Compound, Symmetry, Case, expt., Functional, Remark, Result
In₂Cd₄AsPN₈, Pm, -, -, HSE06, -, cell volume per atom 13.9 Å^3/atom
AsTe, Fm-3m, -1% uniaxial strain along [001], -, PBEsol, -, electronic density of states near the Fermi level (within about 0.2 eV) 0.496 states/eV per atom; Fermi-surface average of vF 15.65 10⁵ m/s; strain energy per atom 1.100 meV atom⁻¹; uniaxial stress (tension positive) -1.548 GPa
NiCdOS, P4/nmm, -, -, PBEsol, -, electronic density of states near the Fermi level (within about 0.2 eV) 0.522 states/eV per atom
Zr₃PbBa₂O₉, C2, +3.6% (100) biaxial strain, -, r2SCAN, -, cell volume per atom 15.6 Å^3/atom
Pd₂CoLa₃Mg₃, P6̄2m, -, -, r2SCAN+rVV10, -, cell volume per atom 23.0 Å^3/atom
NiMn₃Y₂Si₄, P4̄m2, -, -, PBEsol+DMFT, -, calculated band gap Eg 0.00 eV
C₁₂H₁₆CdN₂O₈, C2/m, -, -, HSE06+D3(BJ), -, calculated smallest valence-to-conduction band gap at the same k-point 5.073 eV
PtLa, P6₃/mmc, -, "PtLa (Cmcm): formation enthalpy = -199 kJ/mol (298 K, high temperature calorimetry)", HSE06, -, formation energy -1.25 eV/atom
MoCu₂Cl₆, R3̄, -, -, PBEsol+DMFT, -, maximum PM-phase persistent d-shell moment 2.086 Bohr magnetons; largest equal-time local magnetic moment of any d shell 2.546 Bohr magnetons
CuInSb, I4mm, -, -, r2SCAN+SOC, -, electronic density of states near the Fermi level (within about 0.2 eV) 0.399 states/eV per atom
CH7P7O4, Pc, -, -, rVV10, -, formation energy -0.40 eV/atom
D022 Pd₃Ta, I4/mmm, -, volume = 15.01 Å³/atom (diffraction), PET-OMAD-S (machine-learned potential), -, cell volume per atom 14.9 Å^3/atom
MgPb₄Se₄Te, R3m, -, -, LAK, doubtful, me* 0.28 m_0
Pb₃Be₂S₃Se₂, Imm2, -, -, PBEsol, -, formation energy -0.35 eV/atom
Ni₈W, I4/mmm, -, -, PBEsol, -, formation energy -0.08 eV/atom
Pt₁₂Mo, Im3̄, -, -, EAM (force field), -, shear modulus (VRH average) 48.96 GPa; Hill Young's modulus EH 136.9 GPa; elastic stiffness coefficient c11 307.1 GPa; elastic stiffness coefficient c12 182.3 GPa; elastic stiffness coefficient c44 41.61 GPa; VRH Poisson's ratio 0.398